Simulation summary

CaZn3O4 (space group Cm) / DFT (r2SCAN) / density: 4.78 g/cm³ / energy above competing phases: 100 meV/atom / cohesive energy: 4.16 eV/atom
TaGa2 (space group Pnma) / the Boltzmann equation for a metal (on r2SCAN's electron-phonon coupling, with PBEsol's spin-orbit correction) / mean free path of electrons at 300 K in r2SCAN, with any correction for spin-orbit coupling: 6.1 nm / phonon-limited resistivity at 300 K: 47.50 μΩ cm / resistivity at 300 K of a square wire 8 nm wide in r2SCAN, with any correction for spin-orbit coupling: 71.2 μΩ cm / Drude lifetime of the electrons at 300 K in r2SCAN, with any correction for spin-orbit coupling: 12.1 fs / ratio of the highest to the lowest resistivity by direction in r2SCAN, with any correction for spin-orbit coupling: 1.63 / phonon-limited resistivity at 300 K along the best direction in r2SCAN, with any correction for spin-orbit coupling: 40.76 μΩ cm
LiPd6In8 (space group Pm-3m) / DFT (r2SCAN) / bulk modulus: 110 GPa
BaNb2O6 (space group Pbam) / hybrid DFT (HSE06) / volume: 13.8 Å³/atom; vs experiment: BaNb2O6 (P21/c): volume 13.86 Å³/atom (diffraction)
Sc4Zn (space group C2/m), wavelength: 633, thickness: 10 / DFT (r2SCAN) / yellowness b*: 1 / chroma C*: 2 / share of sunlight that a flat surface absorbs: 44 % / transmittance of daylight through a film 10 nm thick: 29 % / width of the hyperbolic range of photon energy: 0.00 eV / contrast of the reflectance between polarisations at 633 nm: 3 points
CrB-type SrSi / isotropic Eliashberg theory in PBEsol / superconducting temperature by isotropic Eliashberg theory: 0.0 K
Ca2Pt8Si (space group Amm2), (160) surface / DFT (r2SCAN) / surface energy: 1.51 J/m2
CuCd2GaTe4 (space group I-42m) / r2SCAN+rVV10 / lattice thermal conductivity in its best direction at 300 K by the Boltzmann equation in r2SCAN: 4.53 W/(m K) / rise in the lattice thermal conductivity in r2SCAN with dispersion forces at 300 K with one isotope of each element: 1.3 %
ScHf2N2 (space group Immm) / the Boltzmann equation for a metal (on r2SCAN's electron-phonon coupling, with PBEsol's spin-orbit correction) / mean free path of electrons at 300 K in r2SCAN, with any correction for spin-orbit coupling: 4.4 nm / phonon-limited resistivity at 300 K in r2SCAN, with any correction for spin-orbit coupling: 36.31 μΩ cm / resistivity at 300 K of a square wire 8 nm wide in r2SCAN, with any correction for spin-orbit coupling: 36.4 μΩ cm / Drude lifetime of the electrons at 300 K in r2SCAN, with any correction for spin-orbit coupling: 7.4 fs / ratio of the highest to the lowest resistivity by direction: 1.80 / phonon-limited resistivity at 300 K along the best direction: 26.82 μΩ cm
ZnScGaO4 (space group R3m) / the Bethe-Salpeter equation (on r2SCAN's bands, from G0W0's gap) / calculated photon energy of the first bright exciton (counted from G0W0's gap): 4.47 eV
TaRu3 (111) surface (space group Pm-3m) / DFT (r2SCAN) / surface energy: 2.50 J/m2
Tl2BeSnTe4 (space group I-42m) / HSE06, with r2SCAN's spin-orbit correction / calculated band gap in the photodiode: 0.77 eV
Ca4Mg3H14 (space group P-62m) / DFT (r2SCAN) / density: 1.79 g/cm³ / energy above competing phases: 1 meV/atom / cohesive energy: 2.70 eV/atom
Pd8Te (space group I4/mmm) / r2SCAN, harmonic / root-mean-square displacement of Te along one axis at 298 K by r2SCAN: 0.1045 Å
ordered CuGa0.5Al0.5S2 (space group I-4), temperature: 300, mass of: Al, mass: 69.7 / Boltzmann equation in the hybrid HSE06, with Al's mass set to 69.7 / share of the lattice thermal conductivity that is tunnelling between modes at 300 K by the Boltzmann equation in HSE06, with one element's mass changed: 1.68 % / share of the heat-carrying phonons' scattering that is by four-phonon collisions at 300 K by the Boltzmann equation in HSE06, with one element's mass changed: 13.4 % / free path beyond which half of the heat is carried at 300 K by the Boltzmann equation in HSE06, with one element's mass changed: 187.5 nm / lattice thermal conductivity along a at 300 K by the Boltzmann equation in HSE06, with one element's mass changed: 8.51 W/(m K) / lattice thermal conductivity along b at 300 K by the Boltzmann equation in HSE06, with one element's mass changed: 8.51 W/(m K) / lattice thermal conductivity along c at 300 K by the Boltzmann equation in HSE06, with one element's mass changed: 9.41 W/(m K)
La2Ti2SiO9 (space group C2/m) / hybrid DFT (HSE06) / calculated band gap: 4.25 eV
In2TeSe (space group R3m) / HSEsol / calculated band gap: 0.82 eV
CdAl4As4Se (space group R3m) / DFT (r2SCAN) / bulk modulus: 70 GPa
rhombohedral LaAlO3 (space group R-3c) / r2SCANh / net moment: 0.00 μB/atom
La4Ce7O20 (space group P-1) / DFT (r2SCAN) / shear modulus: 64 GPa / Young's modulus: 170 GPa
Cu2BeSnTe4 (space group I-4) / perturbation theory (r2SCAN) / electronic permittivity, as AMSET was given it: 13.4
GaSiS3 (space group P-31m), temperature: 300, mass of: Ga, mass: 114.8 / Boltzmann equation in r2SCAN+rVV10, with Ga's mass set to 114.8 / mean lattice thermal conductivity at 300 K by the Boltzmann equation in r2SCAN, with one element's mass changed: 2.96 W/(m K) / lattice thermal conductivity in its best direction at 300 K by the Boltzmann equation in r2SCAN, with one element's mass changed: 3.66 W/(m K) / lattice thermal conductivity in its worst direction at 300 K by the Boltzmann equation in r2SCAN, with one element's mass changed: 1.58 W/(m K) / ratio of the best direction's lattice thermal conductivity to the worst's at 300 K by the Boltzmann equation in r2SCAN, with one element's mass changed: 2.32 / mean lattice thermal conductivity with one isotope of each element at 300 K by the Boltzmann equation in r2SCAN, with one element's mass changed: 2.99 W/(m K) / mean width of the phonons, as a share of their frequency, at 300 K by the Boltzmann equation in r2SCAN, with one element's mass changed: 4.03 %
Cu3TaTe2Se2 (space group Cmm2), temperature: 300 / DFT (r2SCAN) / lattice thermal conductivity along c at 300 K by the Boltzmann equation in r2SCAN: 4.03 W/(m K)
B20 PtAl / DFT (r2SCAN) / density: 12.70 g/cm³ / energy above competing phases: -82 meV/atom / cohesive energy: 5.75 eV/atom / states at Fermi level: 0.14 per eV per atom; vs experiment: density 12.8 g/cm³ (X-ray)
HgGeSe (space group P21/m) / r2SCAN+rVV10 / volume: 24.3 Å³/atom
C49 ZrSi2 (010) surface / DFT (r2SCAN) / surface energy: 1.84 J/m2
Pd5P (space group C2/m) / DFT (r2SCAN) / bulk modulus: 150 GPa
AgHg2InTe4 (space group I-42m) / Boltzmann equation in r2SCAN (remark: without scattering by electrons) / ratio of the best direction's lattice thermal conductivity to the worst's at 300 K by the Boltzmann equation in r2SCAN: 1.08 / lattice thermal conductivity in its worst direction at 300 K by the Boltzmann equation in r2SCAN: 0.78 W/(m K) / mean lattice thermal conductivity in r2SCAN at 300 K: 0.82 W/(m K)
Ge3Te4 (01-18) surface (space group R-3m) / r2SCAN+rVV10 / work function: 4.61 eV
Li3V4O12 (space group P1) / hybrid DFT (HSE06) / calculated band gap: 2.10 eV
Y3AlO6 (space group Cmc21) / DFT (r2SCAN) / energy of formation: -3.74 eV/atom
Ti5NbMn4 (space group P4/mmm) / r2SCAN, from the optical spectrum / plasma energy of the free electrons: 4.30 eV